Calculated properties

## VNi2Al3 (space group P4/mmm), (110) face, 5.9 Å film
WC results
remark: doubtful: differences from other cells or methods may come from unequal k-meshes, smearings or other settings
highest spin magnetic moment among all atomic sites: 2.012 μB

## Ca2MnSnSe4 (space group P2/m)
LMBJ results
highest spin magnetic moment among all atomic sites: 4.349 μB

## FeTeO3F (space group P2_1/c), (001) face, 6.2 Å film
r2SCAN+rVV10 results
remark: not the ground state
highest spin magnetic moment among all atomic sites: 3.848 μB

## HoOH (space group F-43m)
WC results
highest spin magnetic moment among all atomic sites: 3.846 μB

## Ca7CuPt2O12 (space group C2)
LDA+U results
highest spin magnetic moment among all atomic sites: 0.577 μB

## GdZnPO (space group R-3m), (11-20) surface, 5.8 Å film
r²SCAN results
highest spin magnetic moment among all atomic sites: 6.914 μB

## In2MnNiO6 (space group P2_1/c)
PBEsol+U results
highest spin magnetic moment among all atomic sites: 3.032 μB
lab value: ordered moment = 3 μB (for Mn, 1.5 K, neutron powder diffraction)

## CuF3 (space group P6322), neutral Cu vacancy, 24-atom cell
r2SCAN+D3(BJ)-ATM results
highest spin magnetic moment among all atomic sites: 1.117 μB

## FrCsMn2Br6 (space group P-6m2)
LDA+U+SOC results
remark: not the ground state
highest spin magnetic moment among all atomic sites: 4.568 μB
largest orbital moment magnitude on any atom: 0.008 μB

## Pt4Pd5Zn4, (110) film, about 14 Å thick (on the ordered crystal's own axes), with Ni for the outermost Pt
HSE results
remark: doubtful
highest spin magnetic moment among all atomic sites: 1.044 μB

## Ba3Ni2O6 (space group I4/mmm), (101) face, 7.6 Å film
HSE results
highest spin magnetic moment among all atomic sites: 1.905 μB

## tetragonal scheelite BVO (space group I4_1/a), Ir substituting for vanadium, 1 in 4
r²SCAN results
remark: doubtful
highest spin magnetic moment among all atomic sites: 0.826 μB